Calculated properties

Task: estimate the vdW-DF3-opt2 result for NaCa2AlS4 (space group I-42m).
Answer: lowest optical phonon at the zone centre (negative if imaginary) 85.08 cm⁻¹

Task: estimate the MACE-MPA-0 (machine-learned potential) result for InRh$_2$Cd (space group #225) (remark: without LO-TO splitting).
Answer: highest zone-center phonon 165 cm⁻¹

Task: estimate the hybrid DFT (HSE06) result for Na$_2$KAsS$_4$ (space group #121).
Answer: volume 26.4 Å³ per atom

Q: What does PET-OMat-S (machine-learned potential) give for TaNa$_2$RbSe$_4$ (space group #121) (P = 2 GPa)?
A: The volume is 30.0 Å³ per atom.

Task: estimate the DFT (PBEsol) result for SrLiAs (space group #129) (remark: without LO-TO splitting).
Answer: highest zone-center phonon 392 cm⁻¹

Task: estimate the OFR2 result for In$_4$AgNi (space group #123).
Answer: density of states within about 0.2 eV of the Fermi level 0.364 states/eV per atom

In experiments on InGeTe3 (R-3), a = 7.086, c = 21.206 Å (single crystal, 293 K, single-crystal X-ray diffraction).
Task: estimate the r2SCAN+D3(BJ) result for InGeTe3 (space group R-3).
Answer: lattice constant a 7.144 Å, lattice constant c 21.62 Å, density 5.945 g/cm³, mean distance to the nearest neighbour 2.629 Å and mean distance from Ge to its 4 nearest neighbours 2.534 Å

Q: What does MACE-MPA-0 (machine-learned potential) give for Mg$_4$Se$_3$O (space group #215)?
A: The volume is 22.3 Å³ per atom.

Q: What does DFT (PBEsol) give for NaKCs$_2$OI$_2$ (space group #71)?
A: The volume is 36.6 Å³ per atom.

Task: estimate the DFT (PBEsol) result for AgNb$_2$ (space group #139).
Answer: density of states within about 0.2 eV of the Fermi level 0.715 states/eV per atom, Drude plasma energy (mean over directions) 6.132 eV, Drude plasma energy (in the basal plane) 6.614 eV, Drude plasma energy (along c) 5.031 eV, resistivity times mean free path, ρλ (mean over directions) 8.522 10⁻¹⁶ Ω m² and resistivity times mean free path, ρλ (in the basal plane) 7.143 10⁻¹⁶ Ω m²

Q: What does DFT (PBEsol) give for HfTiCu (space group P4/nmm) (remark: doubtful)?
A: The Drude plasma energy (along c) is 2.945 eV.

Q: What does PET-OMat-S (machine-learned potential) give for Mo$_2$MgSi$_2$ (space group #127)?
A: The formation energy is -0.31 eV per atom.

Task: estimate the rVV10 result for GaTeH (space group #2).
Answer: lattice constant a 4.177 Å, lattice constant b 4.178 Å, lattice constant c 10.10 Å, density 4.314 g/cm³ and mean distance to the nearest neighbour 1.979 Å

Q: What does r2SCAN+SOC give for Al$_2$Au$_2$MgBa (space group #164)?
A: The density of states within about 0.2 eV of the Fermi level is 0.383 states/eV per atom.

When unstrained TiMgO3 (R-3) is measured, the band gap is 3.7 eV (298 K).
Task: estimate the HISS result for geikielite (TiMgO$_3$) (ε$_{biax}$ = +3% in the (11$\bar{2}$0) plane, all other strains zero).
Answer: calculated band gap 5.90 eV

Task: estimate the DFT (r2SCAN) result for InZr$_3$ (space group #223).
Answer: formation energy -0.29 eV per atom